DFT results

| Compound | Symmetry | Case | Functional | Remark | Result | experimental value |
|---|---|---|---|---|---|---|
| Ba₂ZnMoO₆ | Fm3̄m | - | DFT (LDA) | - | bulk modulus 156 GPa | - |
| Sr2CuF6 | Cmce | +0.5% uniaxial strain along [100] | DFT-r2SCAN | - | lattice constant a 16.51 Å; lattice constant b 5.711 Å; lattice constant c 5.709 Å; density 4.352 g/cm³; mean distance to the nearest neighbour 2.151 Å; shortest distance from Cu to its first shell of neighbours 1.894 Å | Sr2CuF6 (Cmce): a = 16.446, b = 5.708, c = 5.708 Å (diffraction, on the paper's own axes); unstrained Sr2CuF6 (P-4b2): density = 4.29 g/cm³ (powder, direct density measurement) |
| Hf₂Nb₃MoN₆ | Amm2 | - | DFT-PBEsol | - | formation energy -1.31 eV per atom | - |
| C₁₀H₁₄O₄Pt | P1̄ | (001)-plane biaxial strain: +0.5% | r2SCAN+rVV10 | - | lattice constant a 5.730 Å; lattice constant b 6.814 Å; lattice constant c 7.885 Å; density 2.485 g/cm³; mean distance to the nearest neighbour 1.173 Å; shortest distance from Pt to its first shell of neighbours 1.985 Å | C10H14O4Pt (P-1): a = 5.724, b = 7.075, c = 7.942 Å (single crystal, 200 K, single-crystal X-ray diffraction, on the paper's own axes) |
| PtCu₆In | P6̄m2 | - | optB88-vdW | doubtful: it includes the strain energy of another functional's geometry | formation energy -0.03 eV per atom | - |
| PdCuBiSeS | Cmc21 | - | DFT-PBEsol | - | formation energy -0.29 eV per atom | - |
| MgPbMn₂Te₄ | R3m | with the lattice vectors of MgHgMn₂Te₄ | DFT-HSE06 | - | computed band gap 1.36 eV | - |
| ordered Sr₃Si₀.₇₅Ge₀.₂₅O | Pm | - | PET-OMat-S (machine-learned potential) | - | volume 26.2 Å³ per atom | - |
| Ga₃AlAsBi₃ | Pmm2 | - | DFT-HSE06 | - | computed band gap 0.00 eV | - |
| GeSn3TeSe3 | Imma | Imma order with 42% unlike pairs | DFT-HSE06 | doubtful: it includes the strain energy of another functional's geometry | energy relative to the Amm2 order 32.19 meV/atom | - |
| C4H12Br6O4Ta2 | P-1 | at 0.5 GPa | HSE06+D3(BJ) | doubtful | hole mass (harmonic mean over directions) 4.889 m_e | - |
| MoReS₄ | P3̄m1 | under an applied pressure of 1.5 GPa | r2SCAN+D3(BJ) | - | change in volume -2.834 % | - |
| Ir7Sb | Fm-3m | - | DFT-r2SCAN | - | density 20.43 g/cm³; mean distance to the nearest neighbour 2.763 Å; lattice constant a 7.814 Å; mean distance from the Ir site to its 12 nearest neighbours 2.763 Å | - |
| Fe₃PtNi₂ | Pmma | - | rev-vdW-DF2 | - | computed band gap 0.00 eV | - |
| β-Mn₂V₂O₇ | C2/m | (001)-plane biaxial strain: -2.4% | r2SCAN+SOC | - | largest spin moment on one atom 4.451 μB; largest orbital moment on one atom, in size 0.002 μB | unstrained Mn2V2O7 (alpha, triclinic, P-1): ordered moment = 5.19 μB (single crystal, for Mn, 4 K, single-crystal neutron diffraction refinement) |
| Ge₂Bi₂Te₅ | Cm | +1.6% (100) biaxial strain, out-of-plane dimension fixed | DFT-r2SCAN | - | energy relative to the unstrained cell 4.152 meV/atom; mean in-plane stress, positive in tension 1.264 GPa | - |